{"compound": "SnO₂", "space_group": "Pnma, orthorhombic", "expt.": "SnO2 (P42/mnm): volume = 11.92 Å³/atom (diffraction)", "method": "r²SCAN+rVV10", "V/N [Å³/atom]": 12.8}
{"compound": "CsAsF₆", "space_group": "R3̄m, rhombohedral", "method": "r2SCAN", "V/N [Å³/atom]": 17.8}
{"compound": "Rb₃SbTe₄", "space_group": "I4̄3m, cubic", "method": "r²SCAN+rVV10", "V/N [Å³/atom]": 41.3}
{"compound": "Cs₃KLi₂(PO₄)₂", "space_group": "P2₁/m, monoclinic", "method": "r2SCAN", "V/N [Å³/atom]": 17.6}
{"compound": "Li2NbNi9Cu2Sb4", "space_group": "I4/mmm", "method": "r2SCAN", "V/N [Å³/atom]": 14.0}
{"compound": "TiNiPt₂", "space_group": "P4/mmm, tetragonal", "method": "r2SCAN", "V/N [Å³/atom]": 13.9}
{"compound": "MnPt4", "space_group": "R-3m", "method": "r2SCAN", "V/N [Å³/atom]": 15.0}
{"compound": "Ag₄VWO₈", "space_group": "F4̄3m, cubic", "method": "r2SCAN", "V/N [Å³/atom]": 13.6}
{"compound": "NpZrC₂", "space_group": "R3̄m, rhombohedral", "system": "no spin", "method": "r2SCAN", "V/N [Å³/atom]": 13.7}
{"compound": "Hf₃Cu₂Sn", "space_group": "P4/nmm, tetragonal", "method": "r2SCAN", "V/N [Å³/atom]": 19.3}
{"compound": "Ca₉Si₄O₁₆(O₂)", "space_group": "P2₁/c, monoclinic", "method": "HSE06", "V/N [Å³/atom]": 13.8}
{"compound": "Sc₂Au₂B₃", "space_group": "P3̄m1, trigonal", "system": "no spin", "method": "r2SCAN", "V/N [Å³/atom]": 13.2}
{"compound": "MnCr22VO72", "space_group": "Pm", "method": "r²SCAN+rVV10", "V/N [Å³/atom]": 13.7}
{"compound": "WNi9Zn2", "space_group": "I4/mmm", "method": "r2SCAN", "V/N [Å³/atom]": 11.3}
{"compound": "Ca₁₁ZnC₂₄", "space_group": "Pm, monoclinic", "method": "r²SCANh", "V/N [Å³/atom]": 16.1}
{"compound": "Pt₄Si₇", "space_group": "Fd3̄m, cubic", "method": "PBEsol", "V/N [Å³/atom]": 16.7}
{"compound": "ZnIn₂S₄", "space_group": "I4̄, tetragonal", "expt.": "ZnIn2S4 (R3m): volume = 22.65 Å³/atom (diffraction)", "method": "r²SCAN+rVV10", "V/N [Å³/atom]": 23.6}
{"compound": "Li₂CuGaAl₂Ge₆N₁₂", "space_group": "Pc, monoclinic", "method": "r2SCAN", "V/N [Å³/atom]": 10.9}
{"compound": "La2Ni2Se", "space_group": "Cmmm", "method": "r2SCAN", "V/N [Å³/atom]": 21.9}
{"compound": "BiSb₃Te₆", "space_group": "R3m, rhombohedral", "method": "r²SCAN+D4", "V/N [Å³/atom]": 33.7}
{"compound": "La2PbBi", "space_group": "Pmmn", "method": "r²SCAN+rVV10", "V/N [Å³/atom]": 34.9}
{"compound": "NaGaTe2", "space_group": "I-42d", "method": "r2SCAN", "V/N [Å³/atom]": 33.8}
{"compound": "TiMo₃C₃", "space_group": "Pmma, orthorhombic", "method": "r2SCAN", "V/N [Å³/atom]": 11.2}
{"compound": "Ca₇ZnO₈", "space_group": "P4/mmm, tetragonal", "method": "HSEsol", "V/N [Å³/atom]": 12.9}
{"compound": "CuI", "space_group": "Cmcm, orthorhombic", "expt.": "CuI (F-43m): volume = 29.08 Å³/atom (diffraction)", "method": "optB86b-vdW", "V/N [Å³/atom]": 28.5}
{"compound": "TiAl", "space_group": "Pmma", "method": "r2SCAN", "V/N [Å³/atom]": 16.1}
{"compound": "Ag₂HfO₃", "space_group": "P6₃/mcm, hexagonal", "method": "r2SCAN", "V/N [Å³/atom]": 15.1}
{"compound": "SrV₁₁As₈O₃₅", "space_group": "P4, tetragonal", "method": "r²SCAN+U", "V/N [Å³/atom]": 13.9}
{"compound": "ZrTiGe₂", "space_group": "Pmn2₁, orthorhombic", "method": "r²SCAN+rVV10", "V/N [Å³/atom]": 17.2}
{"compound": "HfSnSeS2", "space_group": "Pnma", "method": "r²SCAN+rVV10", "V/N [Å³/atom]": 24.6}
{"compound": "MgMo₃B₈", "space_group": "C2/m, monoclinic", "method": "r2SCAN", "V/N [Å³/atom]": 8.8}
{"compound": "MgNi₂O₃", "space_group": "R3m, rhombohedral", "method": "r²SCAN+U", "V/N [Å³/atom]": 9.2}